Calculated properties

| crystal | symmetry | system | method | result | experiment |
|---|---|---|---|---|---|
| ZnSb2O6 | C2/m | at 10 GPa | HSE06 | largest Zn–ligand distance in the first coordination shell 1.940 angstrom; volume change -7.349 % | - |
| NaFeF3 (sodium iron trifluoride) | No. 63 | +2% strain applied along the [010] axis | PBEsol | atomic volume 11.5 A^3/atom | unstrained NaFeF3 (Cmcm): volume = 11.95 Å³/atom (300 K, diffraction) |